First-principles data

With HSE06@PBE, we obtain for chalcopyrite AgGaS2 (110) (I-42d) (6.1 Å film) a conduction band minimum below the vacuum level of 3.87 eV.
With PBE, we obtain for orthorhombic CdZnO2 (010) (Pmn2_1) (12.2 Å film) (remark: doubtful: it includes the strain energy of another functional's geometry) a surface energy σ of 1.93 J/m2.
Calculations on wurtzite MgO (11-20) (P6_3mc) (5.0 Å film) with vdW-DF-C09 yield a conduction band minimum below the vacuum level of 2.32 eV. Experiment gives MgO (rocksalt, Fm-3m) an electron affinity of 0.85 eV (300 K).
Calculations on monoclinic Si3Ge (Cc) with PBEsol yield a density ρ of 3.481 g/cm3, an average distance from each atom to its closest neighbor of 2.363 angstrom, an a of 9.446 angstrom, a b-axis lattice constant of 6.690 angstrom, a unit-cell edge length c of 6.687 angstrom and a lattice angle β of the conventional cell of 134.9 degrees.
With PBEsol, we obtain for hexagonal RuIr (11-20) (P-6m2) (6.8 Å film) a surface energy σ of 3.68 J/m2.
With PBE0@PBE, we obtain for the (100) surface of MgZnF4 (Cmmm) (16.8 Å film) a conduction band minimum below the vacuum level of 3.78 eV.
With PBEsol, we obtain for monoclinic SnSiGe4N8 (C2/m) a cell volume per atom of 10.2 Å3/atom.
With r2SCAN, we obtain for orthorhombic Ba2CoO4 (Pnma) (remark: not the ground state) a maximum site-projected spin moment of 2.897 μ_B. Experimentally, Ba2CoO4 (monoclinic, P21/c) has an ordered moment of 2.69 μB (single crystal, for Co, 5 K, single-crystal neutron diffraction).